Task: estimate the GW (G₀W₀@PBE) result for SnSi3O8 in C2.
Answer: calculated band gap 6.6 eV

Q: What does r2SCAN give for SiGe$_3$O$_8$ in #5 (under uniaxial strain of +1% in the [010] direction)?
A: The CBM effective mass is 0.49 mₑ.

Q: What does PBE give for MgZnW$_2$O$_8$ in #3 (+2% (001) biaxial strain)?
A: The lattice parameter along the a axis is 4.833 Å, the unit cell dimension b is 5.896 Å, the unit-cell edge length c is 4.913 Å, the calculated density is 6.944 g/cm3, the avg. NN distance r$_{NN}$ is 1.892 Å and the shortest W–neighbor distance in the first coordination shell is 1.809 Å.

Q: What does PBE give for SnCdS$_2$ in #123?
A: The lowest zone-centre optic mode frequency (negative when imaginary) is 52.08 cm-1.

Q: What does r²SCAN+rVV10 give for NbW$_3$Se$_8$ in #187 (+2% (0001) biaxial strain)?
A: The strain perpendicular to the (0001) plane is -0.813 %.

Task: estimate the vdW-DF-C09 result for anatase-type ZrO$_2$.
Answer: calculated direct band gap 4.004 eV
Experiment gives ZrO2 (monoclinic, P21/c) a smallest direct gap of 5.3 eV (electron energy loss spectroscopy).

Task: estimate the PBEsol result for HfZrN$_2$ in #123 ((001) in-plane biaxial strain of +1.6%, no out-of-plane cell relaxation) (remark: without LO-TO splitting).
Answer: highest Γ-point phonon frequency 521 cm-1

Task: estimate the SevenNet-0 (machine-learned potential) result for Ta$_3$VC$_4$ in #12 (ordered, space group R$\bar{3}$m).
Answer: atomic volume 11 Å³ per atom